First-principles data

crystal & symmetry & system & observed & functional & remark & result \\
\hline
Cu$_{2}$SiC$_{2}$O$_{2}$F$_{6}$ (01$\bar{1}$3) & P$\bar{3}$ & - & - & r2SCAN+U+rVV10 & - & surface energy 0.16 J/m2 \\
(B$_{3}$P$_{4}$H$_{16}$)(BF$_{4}$) & Cm & gap: HSE06, wavelength: 589, thickness: 500 & - & r2SCAN+rVV10 & - & theoretical Kane energy E$_{P}$ of the lowest direct interband transition 2.96 eV \\
In(TeO$_{3}$)Br & Pnma & - & - & r2SCAN+rVV10 & - & cell volume per atom 17.9 Å3/atom \\
silicon dioxide (SiO$_{2}$) & Ia$\bar{3}$ & - & SiO2 (P42/mnm): highest zone-centre phonon = 966.2 cm⁻¹ (Raman) & DFT (r2SCAN) & - & ω$_{max}$(Γ) without LO-TO splitting 1267 cm⁻¹; intensity of the strongest IR band in the 770–1250 cm⁻¹ region relative to the total IR intensity at all frequencies 50 %; maximum IR mode intensity (770–1250 cm⁻¹) 1222 km/mol per formula unit; ΣI_IR/V (770–1250 cm⁻¹) 46.42 km/mol per Å³; frequency of the most intense IR-active phonon from 770 to 1250 cm⁻¹ 1035 cm⁻¹ \\
Ca2Cu9Zn8 & R-3m & (11-20) surface & - & DFT (r2SCAN) & - & surface energy 1.21 J/m2 \\
CaY$_{5}$P$_{2}$S$_{4}$ & C2/m & - & - & r2SCAN, from the optical spectrum & - & free-carrier plasma frequency ω$_{p}$ 4.60 eV \\
Ta$_{3}$N (10$\bar{1}$1) & R$\bar{3}$c & - & - & DFT (r2SCAN) & - & WF 3.61 eV \\
InGeTe3 & P-31m & - & - & AMSET without the carriers' screening of phonons (r2SCAN's bands fitted to HSE06's, with spin-orbit coupling) & - & fraction of hole scattering due to polar phonons in the pure crystal at 600 K 94 %; ratio of the maximum p-type power factor along the best axis to the worst-axis power factor at the same carrier concentration (AMSET, 600 K) 1.7; maximum p-type power factor along the best axis at 600 K from AMSET 21.7 μW/(cm K²); p-type conductivity at p = 10¹⁹ cm⁻³ and 600 K (AMSET) 74 S/cm; AMSET carrier mobility at a p-type doping level of 10¹⁹ cm⁻³ and T = 600 K 46 cm² V⁻¹ s⁻¹ \\
CaNi$_{2}$O$_{3}$(O$_{2}$) & Pmmn & - & - & r2SCAN+U & - & compression modulus 100 GPa \\
AgMoOF5 & P-1 & (01-2) surface & - & r2SCAN+rVV10 & perhaps lowered by a distortion & surface energy 0.24 J/m2 \\
ZrNbN & P4/nmm & spin-orbit: if heavy & - & isotropic Eliashberg theory in r2SCAN & - & superconducting transition temperature from isotropic Eliashberg theory 7.9 K \\
Li2MgSiTe4 & I-4 & - & - & DFT (r2SCAN) & - & total magnetic moment per atom 0.00 μB per atom \\
ZnGa$_{2}$Te$_{2}$Se$_{2}$ & C2 & - & - & r2SCAN+rVV10 & - & elastic shear modulus 25 GPa; elastic modulus 62 GPa \\
Dy8CP6 & Fm-3m & - & - & DFT (r2SCAN) & - & density 7.09 g/cm³; energy above the convex hull of competing phases 22 meV per atom; Fermi-level density of states 0.25 per eV per atom \\
ZrSn$_{3}$O$_{8}$ & Pmn2$_{1}$ & - & - & DFT (r2SCAN) & - & r²SCAN fraction of the positive part of CTE(300 K) compensated by modes with γ$_{i}$ < 0 16 %; r2SCAN full-QHA average linear CTE at 300 K 3.4 ppm/K \\
NpWO$_{6}$ & R$\bar{3}$ & - & - & r2SCAN+U & - & density 7.42 g/cm³; energy above the convex hull of competing phases 70 meV per atom \\
W$_{2}$ReO$_{8}$F & C2/m & - & - & DFT (PBEsol) & - & density 7.07 g/cm³; energy above the convex hull of competing phases -21 meV per atom; Fermi-level density of states 0.22 per eV per atom \\
GeSiB$_{39}$As$_{39}$ & Pmm2 & - & - & hybrid DFT (HSE06) & - & density 5.20 g/cm³; energy above the convex hull of competing phases 39 meV per atom \\
Ti$_{5}$NbC$_{6}$ & C2/m & - & - & DFT (r2SCAN) & - & E$_{form}$ -0.95 eV per atom \\
Li2Sc2O & Fd-3m & (110) surface & - & r2SCAN+rVV10 & - & surface energy 0.85 J/m2 \\
Fe$_{8}$Co$_{3}$Pt (001) & I4/mmm & - & - & DFT (r2SCAN) & - & surface energy 2.58 J/m2 \\
TiGe$_{2}$O$_{6}$ & P4$_{2}$/mnm & - & - & r2SCAN+U & - & total magnetic moment per atom 0.00 μB per atom \\
Ru2PrSi2 & I4/mmm, no. 139 & - & - & r2SCAN, with independent particles & - & thin-film extinction coefficient (k) at λ = 193 nm 1.76; thin-film refractive index (n) at λ = 193 nm 2.25; absorber thickness for OD = 3 at λ = 193 nm 59 nm \\
YSc$_{2}$Rh$_{4}$Al & P4/mmm & spin-orbit: if heavy & - & r2SCAN with the coupling to phonons & - & r2SCAN electronic specific heat coefficient γ, including any spin-orbit correction 6.09 mJ/(mol K²) \\